{"formula": "AgCrS2 (silver chromium disulfide)", "sg": "R3m, No. 160", "case": "uniaxial [0001] strain of -1%", "xc": "r2SCAN meta-GGA", "mean transverse strain ε_trans [%]": 0.355}
{"formula": "Li6Mg5Al", "sg": "P3m1, No. 156", "xc": "PET-MAD-S 1.6 (machine-learned potential)", "remark": "without LO-TO splitting", "highest Γ-point phonon frequency [cm^-1]": 331}
{"formula": "HgGaSn2O6", "sg": "R3, No. 146", "case": "biaxially strained by +3% in the (0001) plane", "xc": "CHGNet 0.3.0 (machine-learned potential)", "E_strain [meV/atom]": 14.71, "mean in-plane normal stress in the tension-positive convention [GPa]": 6.117}
{"formula": "B2 NiMn", "xc": "DFT (PBEsol)", "density of states N(E) averaged over approximately EF ± 0.2 eV [states/eV per atom]": 0.749, "average Fermi velocity [10⁵ m/s]": 3.576, "DOS spin polarization near EF [%]": -64.96, "largest local magnetic moment (spin contribution) [Bohr magnetons]": 3.340}
{"formula": "Sn2ZnS2Se", "sg": "P3m1, No. 156", "xc": "DFT (PBE)", "D_calc [g/cc]": 3.893, "average nearest-neighbor distance [Å]": 2.559, "lattice parameter a [Å]": 3.879, "cell length c [Å]": 14.60, "mean distance d_avg of the 4 nearest atoms from the Sn site [Å]": 2.995}
{"formula": "In5N2P2As", "sg": "I-4m2, No. 119", "xc": "DFT (PBEsol)", "remark": "without LO-TO splitting", "highest Γ-point phonon frequency [cm^-1]": 431}
{"formula": "L12 FeNi3", "xc": "r2SCAN meta-GGA", "mean atomic volume [Å³/atom]": 10.8, "experiment": "volume = 11.14 Å³/atom (diffraction)"}
{"formula": "Pb2BiVO6", "sg": "P4/mmm, No. 123", "case": "under an applied pressure of 6 GPa", "xc": "DFT (PBEsol)", "remark": "not the ground state", "total magnetic moment per atom [Bohr magnetons per atom]": 0.11}
{"formula": "rhombohedral Al4C3", "sg": "R-3m", "case": "+3% biaxial strain in the (0001) plane", "xc": "r2SCAN meta-GGA", "E_strain [meV/atom]": 26.64, "mean in-plane normal stress in the tension-positive convention [GPa]": 11.83}
{"formula": "InS (indium monosulfide)", "case": "nanosheet", "xc": "HSEsol", "E_vac − E_VBM [eV]": 7.01}
{"formula": "In2BP2Sb", "sg": "I4mm", "xc": "DFT-LDA", "density of states N(E) averaged over approximately EF ± 0.2 eV [states/eV per atom]": 0.493}
{"formula": "PtNiSi2", "sg": "Pmn2_1, No. 31", "xc": "revPBE", "computed Eg [eV]": 0.00}
{"formula": "VOCl (vanadium(III) oxychloride)", "sg": "Pmmn, No. 59", "case": "biaxially strained by -2.4% in the (001) plane", "xc": "vdW-DF2", "total magnetic moment per atom [Bohr magnetons per atom]": 0.67}
{"formula": "ordered Ga0.5Al0.5N", "sg": "P3m1, No. 156", "case": "biaxially strained by -1.6% in the (0001) plane", "xc": "PET-OMAD-S (machine-learned potential)", "minimum optical phonon frequency ω_min at the Γ point (imaginary modes negative) [cm^-1]": 170.2}
{"formula": "CoTiAl2", "sg": "R3m", "xc": "DFT (PBE)", "computed Eg [eV]": 0.00}
{"formula": "NbC (niobium carbide)", "sg": "Fm-3m, No. 225", "case": "at the lattice parameters of VC", "xc": "r2SCAN meta-GGA", "average nearest-neighbor distance [Å]": 2.074, "mean distance d_avg of the 6 nearest atoms from the Nb site [Å]": 2.074}